{"compound": "Rb2SiAs2", "space_group": "Ibam", "system": "neutral Si vacancy, 30-atom cell, from the pure elements", "method": "DFT (LDA)", "remark": "doubtful: it includes the strain energy of another functional's geometry", "formation enthalpy [eV]": 2.91}
{"compound": "intermetallic ScCoGa3", "space_group": "Pm-3m, cubic", "system": "neutral Ga vacancy (V_{Ga}) (14-fold site), supercell size: 30 atoms", "method": "PBEsol+DMFT", "maximum long-time d-shell magnetic moment in the paramagnetic phase [μ_B]": 0.256, "largest instantaneous d-electron local moment [μ_B]": 1.430}
{"compound": "BaC2F2O6Pb2", "space_group": "R-3m, rhombohedral", "system": "free-standing 2D crystal, number of layers: 3", "method": "r2SCAN+rVV10", "electron affinity (EA) [eV]": 1.01}
{"compound": "copper germanide (Cu7Ge)", "space_group": "Fm-3m, cubic", "system": "neutral Cu vacancy (V_{Cu}) (next to 12 Cu), supercell size: 32 atoms", "method": "r2SCAN+SOC", "DOS within ~0.4 eV of EF [states/eV per atom]": 0.270}
{"compound": "intermetallic Ag4Cu", "system": "(0001)-cut slab, t_film ≈ 11 Å, surface ∥ parent {111}_cubic, outermost Ag → Li", "method": "DFT-PBEsol", "avg. NN distance rNN [Å]": 2.683, "separation of the outermost nuclei along the surface normal [Å]": 8.526, "shortest interatomic distance between a substituted site and the remainder of the film [Å]": 2.684}
{"compound": "Hf3TiIn", "space_group": "Cmcm", "system": "(001) surface, 6.5 Å film", "method": "HISS", "remark": "doubtful: it includes the strain energy of another functional's geometry", "specific surface energy [J/m²]": 1.85}
{"compound": "intermetallic Zr2PdGa", "space_group": "P4/mmm, tetragonal", "method": "DFT-HSE06", "remark": "doubtful", "mean carrier speed at the Fermi energy [10⁵ m/s]": 3.794}
{"compound": "vanadium boride (V3B2)", "space_group": "P4/mbm, tetragonal", "system": "Ni incorporated on the vanadium sublattice (Ni_{V}) (12-fold site), 16.7% Ni doping", "method": "DFT-r2SCAN", "DOS within ~0.4 eV of EF [states/eV per atom]": 0.575}
{"compound": "Ga2SeTe", "space_group": "P63mc, hexagonal", "method": "evGW0@r2SCAN", "calculated minimum direct energy gap [eV]": 1.635, "observed": "GaTe0.5Se0.5 (alloy, monoclinic, C2/m): band gap = 1.8 eV (nanostructure, photoluminescence)"}
{"compound": "Ba2CuSi2O7", "space_group": "C2/c", "system": "neutral Ba vacancy, 24-atom cell, from the pure elements", "method": "DFT-HSE06", "remark": "doubtful: it includes the strain energy of another functional's geometry", "formation enthalpy [eV]": 10.56}
{"compound": "In4BSb5", "space_group": "Cm", "method": "TM", "DOS within ~0.4 eV of EF [states/eV per atom]": 0.075}
{"compound": "yttrium gold gallium oxide (Y4AuGaO)", "space_group": "P21/m, monoclinic", "system": "neutral Y vacancy (V_{Y}) (next to 1 Au and 1 O), supercell size: 28 atoms", "method": "DFT-PBEsol", "DOS within ~0.4 eV of EF [states/eV per atom]": 0.626}